First-principles data

Pb3SSe2 (P-3m1); HSE06; calculated electronic band gap: 0.79 eV
tetragonal WMo₈ (I4/mmm), +3.6% biaxial (100) strain at constant perpendicular cell length; r²SCAN (remark: without LO-TO splitting); highest Γ-point phonon frequency: 248 cm-1
rhombohedral K₂RbYI₆ (R3); GGA-PBEsol (remark: without LO-TO splitting); highest Γ-point phonon frequency: 159 cm-1
hexagonal boron nitride (P6̄m2); RPA@r2SCAN; formation enthalpy: -1.30 eV atom⁻¹; vs lab value: BN (hexagonal, P63/mmc): formation enthalpy = -252.5 kJ/mol, or -1.308 eV/atom (298 K)
rhombohedral Cs₂SnHgBr₆ (R3̄), +2.4% equibiaxial strain in (0001); HISS; calculated electronic band gap: 1.20 eV
fluorite cadmium fluoride (Fm3̄m), under uniaxial strain of -0.75% in the [111] direction; GW (G0W0 from HSE06); calculated electronic band gap: 6.46 eV; vs lab value: unstrained CdF2 (cubic fluorite, Fm-3m): band gap = 8.0 eV
rhombohedral Ga₇As₄Sb₃ (R3m); HISS; calculated electronic band gap: 0.57 eV
rhombohedral SrAg₂Ga (R3̄m), under uniaxial strain of -1.6% in the [11̄00] direction; r²SCAN; mean atomic volume: 24.3 Å³/atom
trigonal Hf₃PtZn₂ (P3̄m1); GGA-PBEsol; formation enthalpy: -0.42 eV atom⁻¹
CsRbH2S2 (Pm), +0.75% biaxial strain in the (100) plane; HSE06; calculated electronic band gap: 4.12 eV
tetragonal NiPtAl₂ (P4/mmm), under uniaxial strain of -1.6% in the [001] direction; r²SCAN; average strain perpendicular to the loading direction: 0.748 %
Bi2STeCl2 (P3m1), +2% uniaxial strain along [0001]; HSE06+D3; calculated direct band gap: 1.684 eV
trigonal TiMo₃Si₂C₆ (P3m1); r²SCAN; min. optical phonon freq. at Γ (imag. as negative): 50.29 cm-1
rhombohedral Zr₂VAl₃ (R3̄m), under uniaxial strain of -2.4% in the [0001] direction; GGA-PBEsol; min. optical phonon freq. at Γ (imag. as negative): 132.1 cm-1
monoclinic CsLiMgTe₂ (C2/m); r²SCAN (remark: without LO-TO splitting); highest Γ-point phonon frequency: 328 cm-1
cubic CrRu₂Zn (Fm3̄m), at 10 GPa; HISS (remark: without LO-TO splitting); highest Γ-point phonon frequency: 277 cm-1
tetragonal Bi₂OS₂ (P4/nmm), +3% equibiaxial strain in (001); DSH+SOC; calculated direct band gap: 0.730 eV; vs lab value: Bi2OS2 (P4/nmm): optical gap = 0.99 eV (from a Tauc plot that assumes a direct transition, at an unstated temperature, by diffuse reflectance, on a powder)
trigonal LaAgZnAs₂ (P3m1); GGA-PBEsol; min. optical phonon freq. at Γ (imag. as negative): 54.95 cm-1
orthorhombic Mg₂Pd₂Al (Immm), under uniaxial strain of +1.5% in the [001] direction; r²SCAN; longest center-to-vertex distance in the Al coordination polyhedron: 2.454 Å; average strain perpendicular to the loading direction: -0.308 %
monoclinic Y₂SnTe₄ (C2/m); GGA-PBEsol; min. optical phonon freq. at Γ (imag. as negative): 54.65 cm-1
trigonal GaSnSe₃ (P3̄1m), -0.75% equibiaxial strain in (0001); HISS; calculated direct band gap: 1.320 eV
NiTe (R-3m); PBEsol+DMFT; largest local d moment surviving at long times in the paramagnet: 0.059 μB; maximum instantaneous local moment of a d shell: 0.980 μB; ratio of the quasiparticle effective mass to the band mass: 1.231
cubic Si₄C₃Ge (P4̄3m), +0.5% equibiaxial strain in (001); TPSS; density of electronic states g(E) within roughly 0.2 eV on either side of the Fermi level: 0.136 states/eV per atom
orthorhombic CuAl (Pmma); GGA-PBEsol; density of electronic states g(E) within roughly 0.4 eV on either side of the Fermi level: 0.221 states/eV per atom; polycrystalline shear modulus in the Voigt-Reuss-Hill approximation: 52.65 GPa; aggregate Young's modulus Y (VRH): 138.9 GPa; maximum phonon frequency at Γ (simulation cell): 326.5 cm-1; VRH Poisson's ratio: 0.319; aggregate compressional wave velocity VP: 5.850 km s⁻¹; vs lab value: CuAl (body-centred orthorhombic): Young's modulus = 138 GPa
wurtzite BeO (P63mc), at 6 GPa; r²SCAN; mean atomic volume: 6.7 Å³/atom; vs lab value: BeO (P63mc) at ambient pressure: volume = 6.90 Å³/atom (diffraction)
orthorhombic RbBeCl₃ (Cmc2₁), +2.4% uniaxial deformation along [001], cell otherwise fixed; TASK; calculated electronic band gap: 8.85 eV
YNi2Zn3 (P6/mmm); SevenNet-l3i5 (machine-learned potential); compression modulus: 124 GPa
rutile-type iridium oxide, under uniaxial strain of +1.5% in the [001] direction; r²SCAN; cell parameter a: 4.465 Å; lattice constant c: 3.209 Å; ρ_calc: 11.64 g/cm³; ⟨dNN⟩: 1.958 Å; shortest Ir–X distance (X in the first shell): 1.958 Å; longest center-to-vertex distance in the Ir coordination polyhedron: 2.004 Å; vs lab value: unstrained IrO2 (P42/mnm): density = 11.7 g/cm³; unstrained IrO2 (rutile, P42/mnm): a = 4.51, c = 3.15 Å
rock-salt niobium carbide (Fm3̄m), under uniaxial strain of +0.75% in the [111] direction; r²SCAN; density of electronic states g(E) within roughly 0.2 eV on either side of the Fermi level: 0.354 states/eV per atom; mean carrier speed at the Fermi energy: 8.381 10⁵ m/s; strain energy Es: 0.827 meV/atom; uniaxial tensile stress (negative in compression): 3.328 GPa
monoclinic RhCu₃Ag (Cm); MACE-MPA-0 (machine-learned potential); transverse elastic wave velocity in the polycrystal: 2.043 km s⁻¹; elastic Debye temperature θD: 286.0 K
cubic MgZrIrCu (F4̄3m); HISS; min. optical phonon freq. at Γ (imag. as negative): 112.3 cm-1
orthorhombic InBiO₄ (Cmmm); r²SCAN; cell parameter a: 6.807 Å; lattice constant b: 7.062 Å; lattice constant c: 3.355 Å; ρ_calc: 7.985 g/cm³; ⟨dNN⟩: 2.107 Å